DFT results

| Compound | Symmetry | System | Functional | Remark | Result | experiment |
|---|---|---|---|---|---|---|
| VZnGa | P63/mmc | - | HSE06 hybrid DFT | - | N(E) within ~0.2 eV of E_F 0.409 states/eV per atom; DOS spin polarization near E_F -27.91 %; largest on-site spin moment 2.409 Bohr magnetons | - |
| Gd2S3-type yttria | Pnma | external pressure of 2.5 GPa | HSE06 hybrid DFT | - | lattice constant a 5.927 Å; length of lattice vector b 3.292 Å; unit-cell edge length c 12.82 Å; ρ 5.995 g/cc; average nearest-neighbor distance 2.250 Å; minimum first-shell distance around O 2.210 Å | Y2O3 (Ia-3) at ambient pressure: density = 5.01 g/cm³ (theoretical density) |
| NbRh₅ | Cmmm | - | r2SCAN meta-GGA | - | atomic volume 14.3 Å³/atom | - |
| CaAgAs | P-6m2 | - | PET-OMat-S (machine-learned potential) | - | E_f -0.72 eV atom⁻¹ | - |
| epsilon-tricobalt nitride | - | biaxially strained by -1.5% in the (112̄0) plane | HSE06 hybrid DFT | - | N(E) within ~0.2 eV of E_F 0.097 states/eV per atom; DOS spin polarization near E_F 28.71 %; largest on-site spin moment 1.464 Bohr magnetons | - |
| WAl₁₂ | Im3̄ | - | PBEsol+SOC | - | N(E) within ~0.4 eV of E_F 0.344 states/eV per atom | - |
| SnSi3CGe3 | P3m1 | - | GFN1-xTB (tight binding) | - | lowest optical phonon frequency at Γ (imaginary shown as negative) 48.71 cm-1 | - |
| In2ScAlO6 | C2/m | - | vdW-DF2 | - | atomic volume 11.9 Å³/atom | - |
| HfNbPtS₆ | P3m1 | biaxially strained by -3% in the (0001) plane | vdW-DF-cx | - | N(E) within ~0.2 eV of E_F 0.256 states/eV per atom | - |
| CuSn₂Sb₃ | Cm | - | SCAN+rVV10 | - | N(E) within ~0.4 eV of E_F 0.228 states/eV per atom | - |
| Ba₃In₂Ge₄ | C2/m | - | HSE06 hybrid DFT | - | N(E) within ~0.2 eV of E_F 0.069 states/eV per atom | - |
| orthorhombic tungsten monoboride | - | biaxially strained by +2.4% in the (001) plane | HSE03 | - | computed band gap 0.00 eV | unstrained WB (Cmcm): band gap = 0 eV (a metal, no gap) |
| La₄NiO₈ | Cmmm | - | HSE06 hybrid DFT | - | computed min. direct gap 2.121 eV | - |
| Sr₃Mg₂Ag₂Bi₄ | P3̄m1 | - | rSCAN | - | atomic volume 31.4 Å³/atom | - |
| RhTi₄Al₅ | P4/mmm | - | HSE06 hybrid DFT | without LO-TO splitting | top zone-centre optical mode 359 cm-1 | - |
| Li2Ba2BiSb | Imma | -2% biaxial strain in the (001) plane | evGW@r2SCAN | - | computed min. direct gap 0.664 eV | - |
| Cd₃SnPbSe₅ | R3m | - | HSE06 hybrid DFT | - | computed min. direct gap 1.125 eV | - |
| PbAs | P63/mmc | - | HSE06 hybrid DFT | doubtful: it includes the strain energy of another functional's geometry | E_f 0.10 eV atom⁻¹ | - |
| SbGaN₂ | P3m1 | external pressure of 3 GPa | GGA-PBEsol | - | atomic volume 14.8 Å³/atom | - |
| Na₄UO₅ | I4/m | - | r2SCAN+D4 | - | atomic volume 12.8 Å³/atom | - |
| InGeTe₃ | R3̄ | - | DFT-LDA | doubtful: it includes the strain energy of another functional's geometry | E_f -0.15 eV atom⁻¹ | - |
| Hf₄Fe₄Cu₂Rh₂AlIn₃ | Fmm2 | biaxially strained by -0.5% in the (001) plane | GGA-PBEsol | - | lattice constant a 8.709 Å; length of lattice vector b 8.736 Å; unit-cell edge length c 12.64 Å; ρ 11.34 g/cc; average nearest-neighbor distance 2.631 Å; minimum first-shell distance around Al 2.565 Å | - |
| O3-type sodium cobalt oxide | - | -1% uniaxial strain parallel to [11̄00] | GLLB-SC | doubtful | hole effective mass m_h* harmonically averaged over directions 3.681 m₀ | - |
| RbNaGeF₆ | P312 | - | PET-MAD-S 1.6 (machine-learned potential) | - | lowest optical phonon frequency at Γ (imaginary shown as negative) 54.17 cm-1 | - |
| PtRhNiAl₃ | P4mm | -1.2% uniaxial strain parallel to [110] | GGA-PBEsol | - | atomic volume 13.0 Å³/atom | - |
| NaZnCoH₆ | P312 | - | TASK | doubtful | hole effective mass m_h* harmonically averaged over directions 4.405 m₀ | - |
| NiAs-type zirconium monotelluride | P6₃/mmc | - | vdW-DF-cx | doubtful | average v_F 3.350 10⁵ m/s | - |
| Sc₄ZrN | C2/c | - | GGA-PBEsol | - | E_f -0.64 eV atom⁻¹ | - |
| Pu₄BiAs₃ | Pm3̄m | - | r2SCAN meta-GGA | - | N(E) within ~0.2 eV of E_F 1.280 states/eV per atom; DOS spin polarization near E_F 99.83 %; largest on-site spin moment 4.903 Bohr magnetons | - |
| ZrSnPt₃Se₁₀ | P3m1 | biaxially strained by +1.6% in the (0001) plane | rVV10 | - | atomic volume 24.0 Å³/atom | - |
| Pd2AuAgSn4 | P-3m1 | +1% uniaxial strain along [0001] | DFT-LDA | - | N(E) within ~0.2 eV of E_F 0.368 states/eV per atom | - |
| NaAlSe2 | I-42d | +0.8% uniaxial strain along [110] | HSE06 hybrid DFT | - | computed min. direct gap 3.682 eV; hole effective mass m_h* harmonically averaged over directions 0.616 m₀; strain energy E_s 0.102 meV/atom; uniaxial stress σ (positive in tension) 0.145 GPa | - |